BaSbO₃ in Fm3̄m was studied in GW (G0W0@r2SCAN), where its calculated band gap equals 1.71 eV. Experiment gives it a smallest direct gap of 2.54 eV (breathing-distorted cubic perovskite, powder, 300 K, diffuse reflectance spectroscopy). ordered ZnGe₀.₅Si₀.₅N₂ in P2₁ was studied in G0W0@HSE06, where its least direct gap by G0W0 from HSE06 equals 4.74 eV and its excess of the least direct gap over the band gap by G0W0 from HSE06 equals 0.00 eV. SrMg₃GeN₄ in Cm was studied in r2SCAN, where its bulk modulus equals 115 GPa. Within r2SCAN, MnPd₃O₈ in P2/m is found to have a formation energy of -0.83 eV per atom.